Simulation summary

crystal; symmetry; system; lab value; functional; result
NiCoSi; F-43m, cubic; Al replacing Ni, 1 in 8; -; GGA-PBEsol; "lattice constant a 5.322 Å; mean distance from the doped site to its 8 nearest neighbours 2.377 Å; change in volume per atom 1.310 %"
GeSi4; Cm, monoclinic; -; -; r²SCAN; "lattice constant a 12.85 Å; lattice constant b 3.877 Å; lattice constant c 9.490 Å; β of the conventional cell 119.5 °"
AlTi2N; P6_3/mmc, hexagonal; In replacing Al, 1 in 8; -; GGA-PBE; "lattice constant a 3.006 Å; lattice constant c 13.70 Å; mean distance from the doped site to its 12 nearest neighbours 2.947 Å; change in volume per atom 1.218 %"
InSc3N4; Cmmm, orthorhombic; C replacing N (next to 1 In and 5 Sc), 12.5% C; -; GGA-PBEsol; "lattice constant a 6.406 Å; lattice constant b 9.051 Å; lattice constant c 3.228 Å; mean distance from the doped site to its 6 nearest neighbours 2.275 Å; change in volume per atom 1.272 %"
Mg2Cs2Br3I3; P-6m2, hexagonal; -; -; GGA-PBEsol; "lattice constant a 7.938 Å; lattice constant c 6.723 Å; density 4.231 g/cm³; mean distance to the nearest neighbour 2.995 Å; mean distance from Cs to its 12 nearest neighbours 4.042 Å"
MgSiO3; R3c; -; MgSiO3 (phase not stated): density = 3.19 g/cm³ (monoclinic); GGA-PBE; "lattice constant a 4.877 Å; lattice constant c 12.57 Å; density 3.863 g/cm³; mean distance to the nearest neighbour 1.820 Å; shortest distance between two atoms 1.771 Å"
NbTaK2O6; P4/mmm, tetragonal; -; -; DFT-LDA; "lattice constant a 3.959 Å; lattice constant c 7.919 Å"
GaS (gallium(II) sulfide); -; Br replacing S in a sheet, 1 in 18; -; GGA-PBEsol; "lattice constant a 3.603 Å; height between the outermost atoms 5.224 Å; mean distance from the doped site to its 3 nearest neighbours 2.685 Å; change in area per atom 0.462 %"
Sr2ZnN2; I4/mmm; -; a = 3.857, c = 12.935 Å (diffraction); r²SCAN; "lattice constant a 3.858 Å; lattice constant c 12.81 Å"
Ga2Li3Ag3; P-6m2, hexagonal; In replacing Ag, 1 in 9; -; GGA-PBEsol; "lattice constant a 5.709 Å; lattice constant c 4.485 Å; mean distance from the doped site to its 12 nearest neighbours 2.867 Å; change in volume per atom 2.052 %"
rutile tungsten dioxide; P4_2/mnm, tetragonal; -; WO2 (monoclinic, P21/c): density = 10.8 g/cm³ (298 K); GGA-PBE; "lattice constant a 4.994 Å; lattice constant c 2.703 Å; density 10.63 g/cm³; mean distance to the nearest neighbour 1.982 Å; shortest distance between two atoms 1.982 Å"
MoSeTe; P-6m2, hexagonal; Sb replacing Te, 1 in 8; -; rev-vdW-DF2; "lattice constant a 3.387 Å; lattice constant c 13.65 Å; mean distance from the doped site to its 3 nearest neighbours 2.788 Å; change in volume per atom -0.823 %"
wurtzite CdSe; P63mc; -; a = 6.05 Å; DFT-LDA; "lattice constant a 4.260 Å; lattice constant c 6.960 Å"
Sn2InAgLi4; R-3m, rhombohedral; -; -; GGA-PBEsol; "lattice constant a 4.640 Å; lattice constant c 22.81 Å"
Cu2ZnSnS4; I-4; -; a = 5.427, c = 10.854 Å (kesterite); GGA-PBE; "lattice constant a 5.470 Å; lattice constant c 10.94 Å"
orthorhombic zinc silicon nitride; -; -; a = 5.246, b = 6.28, c = 5.022 Å (powder XRD, on the paper's own axes); GGA-PBE; "lattice constant a 5.283 Å; lattice constant b 6.310 Å; lattice constant c 5.072 Å; density 4.772 g/cm³; mean distance to the nearest neighbour 1.828 Å; mean distance from Zn to its 4 nearest neighbours 2.067 Å"
Fe (iron); I4/mmm, tetragonal; Co substitutional, 1 in 32; -; GGA-PBE; "lattice constant a 2.424 Å; lattice constant c 3.665 Å; mean distance from the doped site to its 12 nearest neighbours 2.482 Å; change in volume per atom -0.154 %"
WGeSi; I4mm; -; -; GGA-PBEsol; "lattice constant a 3.257 Å; lattice constant c 8.013 Å; density 11.12 g/cm³; mean distance to the nearest neighbour 2.629 Å; shortest distance between two atoms 2.627 Å"
ScGaO3; R3c; -; -; GGA-PBEsol; "lattice constant a 5.166 Å; lattice constant c 13.72 Å; density 5.111 g/cm³; mean distance to the nearest neighbour 1.959 Å; mean distance from Sc to its 6 nearest neighbours 2.110 Å"
TaY3O7; Cmcm, orthorhombic; -; -; GGA-PBE; "lattice constant a 7.454 Å; lattice constant b 10.55 Å; lattice constant c 7.511 Å"
TiS3 (titanium trisulfide); P2_1/m, monoclinic; -; a = 4.968, b = 3.401, c = 8.81 Å (295 K, powder X-ray diffraction, on the paper's own axes), density = 3.25 g/cm³ (x-ray); r2SCAN+D3(BJ); "lattice constant a 4.977 Å; lattice constant b 3.399 Å; lattice constant c 8.780 Å; density 3.247 g/cm³; mean distance to the nearest neighbour 2.242 Å; β of the conventional cell 97.28 °"
normal spinel magnesium orthostannate; Fd-3m, cubic; In replacing Sn, 1 in 4; -; GGA-PBEsol; "lattice constant a 8.606 Å; mean distance from the doped site to its 4 nearest neighbours 2.050 Å; change in volume per atom 0.898 %"
SnSiS2Se2; Pm, monoclinic; -; -; PBE+D3(BJ); "lattice constant a 5.908 Å; lattice constant b 3.553 Å; lattice constant c 6.210 Å; density 4.699 g/cm³; mean distance to the nearest neighbour 2.443 Å; β of the conventional cell 90.39 °"
Tl3Gd; Pm-3m, cubic; -; a = 4.696 Å (AuCu3 type, X-ray diffraction); GGA-PBE; "lattice constant a 4.806 Å; density 11.52 g/cm³; mean distance to the nearest neighbour 3.399 Å; shortest distance between two atoms 3.399 Å"